| Formula | Space group | System | expt. | Functional | Remark | Result |
|---|---|---|---|---|---|---|
| In4Te2SeS | Cm | 2D form, 1 monolayer | - | PBEsol+D3 | doubtful | E_vac − E_CBM 4.31 eV |
| BiThSe | P4/nmm | - | - | DFT-r2SCAN | - | volume per atom 28.4 A^3/atom |
| SnGeO4 | Cmmm | - | - | DFT-PBEsol | - | calculated smallest direct gap 0.929 eV |
| MnFePdNi5 | Amm2 | - | - | PW91 | doubtful: it includes the strain energy of another functional's geometry | E_form -0.09 eV/atom |
| CoNiSi2 | P21 | (001) surface, 13.3 Å film | - | DFT-r2SCAN | - | vacuum work function 4.82 eV |
| GaInAsBi | P3m1 | - | - | HSE03 | - | calculated electronic band gap 0.00 eV |
| rock-salt silver chloride | Fm-3m | - | formation enthalpy -30.4 kcal/mol, or -0.659 eV/atom (298 K) | DFT-PBEsol | - | E_form -0.42 eV/atom |
| ordered Si1.5Ge0.5C | C2 | (100) surface, film thickness 15.2 Å | - | DFT-PBE | - | average nearest-neighbour interatomic distance 1.983 Å; slab thickness between the outermost nuclei 14.86 Å; closest atom–atom distance 1.828 Å |
| cesium lead iodide dibromide | P4/mmm | - | - | DFT-PBE | - | effective mass of electrons 0.19 m_0 |
| Y6GaB2Pb | P4/mmm | - | - | DFT (LDA) | - | E_form -0.35 eV/atom |
| fluorite-type CuAl2 | Fm-3m | (110) surface, film thickness 6.1 Å | - | DFT-PBEsol | - | density of electronic states g(E) within roughly 0.2 eV on either side of the Fermi level 0.437 states/eV per atom |
| Sn3VS8 | P-3m1 | 2D form, 1 monolayer | - | PBE+D3(BJ) | doubtful: the cell's symmetry or starting geometry may have kept it from a lower structure | average nearest-neighbour interatomic distance 2.479 Å; height difference Δz between the highest and lowest atoms 3.005 Å |
| Be2K2AsP | P-6m2 | - | - | DFT-r2SCAN | - | calculated largest eigenvalue gap in the neighborhood of the Fermi level 1.168 eV; calculated gap between the highest occupied and lowest unoccupied levels 1.168 eV |
| NbTaHfC3 | P3m1 | neutral hafnium-site vacancy (V_Hf), 24-atom supercell, referenced to the pure elements | - | DFT-PBEsol | - | formation energy E_f 6.76 eV |
| Sn2GaAg9 | P-3m1 | - | - | DFT-r2SCAN | - | density of electronic states g(E) within roughly 0.4 eV on either side of the Fermi level 0.306 states/eV per atom; maximum zone-centre vibrational frequency of the computational cell 151.2 cm⁻¹; mixing energy relative to Ag3Ga and Ag3Sn in the Pm-3m structure 9.688 meV per atom |
| Mn2Na6C2AsPO14 | Pm | - | - | DFT-PBEsol | - | maximum spin magnetic moment on a single atom 4.365 μB; mixing energy relative to Na3MnCPO7 and Na3MnCAsO7 in the P21/m structure 1.780 meV per atom |
| CoFeB2 | P21/m | - | - | DFT-PBE | - | density of electronic states g(E) within roughly 0.2 eV on either side of the Fermi level 0.646 states/eV per atom; spin polarization around the Fermi energy -67.16 %; maximum spin magnetic moment on a single atom 1.052 μB |
| CuSn3O4 | Pmm2 | sheet, 1 layer | - | PBE+D3(BJ) | - | average nearest-neighbour interatomic distance 2.073 Å; height difference Δz between the highest and lowest atoms 2.450 Å; a-axis lattice constant 3.951 Å; unit cell dimension b 7.355 Å |
| WMoO6 | P4mm | N substituting for O (next to 1 W), 16.7% N | - | DFT-PBEsol | - | cell spin magnetic moment 1 μB; maximum spin magnetic moment on a single atom 0.422 μB |
| CsCl-type SiCo | Pm-3m | Pt substituting for Co, 1 in 16 | - | DFT-PBE | - | substitution energy 1.13 eV |
| NaK3TeSO8 | P3m1 | - | - | MACE-MPA-0 (machine-learned potential) | - | volume per atom 17.3 A^3/atom |
| SnGeSi4 | Imm2 | (010) surface, 8.1 Å thick hydrogen-passivated film | - | DFT (LDA) | doubtful: it includes the strain energy of another functional's geometry | surface formation energy with respect to the bulk and H2 molecules 0.156 J m⁻² |
| NbIr2TiO8 | Cmmm | fluorine substituting for oxygen (F_O) (next to 2 Ir and 1 Ti), 1 out of 16 | - | SevenNet-l3i5 (machine-learned potential) | - | substitution energy -0.57 eV |
| Os4Al13 | P-1 | - | - | DFT-PBE | - | density of electronic states g(E) within roughly 0.4 eV on either side of the Fermi level 0.254 states/eV per atom |
| ordered SnAs0.5P0.5 | P4/mmm | - | - | DFT-PBE | - | S-wave velocity of the polycrystalline material 2.413 km/s; elastic-constant Debye temperature T_D 280.5 K |
| 4H-silicon carbide | P63mc | aluminum substituting for silicon (Al_Si) (site 2 of 2), 1 out of 16 | - | DFT-PBE | - | substitution energy 1.64 eV |
| ordered Mg0.5Zn0.5F2 | P-421m | - | - | DFT-PBE | - | volume per atom 11.8 A^3/atom |
| CoCuO4 | Cmmm | - | - | DFT-PBEsol | - | a-axis lattice constant 6.044 Å; unit cell dimension b 6.194 Å; lattice parameter c 2.904 Å; mass per unit volume 5.697 g/cc; average nearest-neighbour interatomic distance 1.831 Å; average distance d_avg from Cu to the 6 nearest atoms 1.917 Å |
| CuAl2-type Ta2Ni | I4/mcm | - | volume 15.55 Å³/atom (diffraction) | EAM (force field) | - | volume per atom 15.4 A^3/atom |
| AlIn3PAs3 | R3m | magnesium substituting for indium (Mg_In) (next to 3 As and 1 P), with 16.7% magnesium | - | DFT (LDA) | - | a-axis lattice constant 4.123 Å; lattice parameter c 41.32 Å; average distance from the impurity site to the 4 nearest atoms 2.584 Å; relative change in volume per atom -0.599 % |
| Cs3BrI2 | Cmmm | (100) surface, film thickness 6.3 Å | - | PBE0@PBE | - | calculated electronic band gap 5.04 eV |
| tungsten mononitride | P63mc | - | WN (P-6m2): volume 10.23 Å³/atom (diffraction) | MACE-MPA-0 (machine-learned potential) | - | volume per atom 12.0 A^3/atom |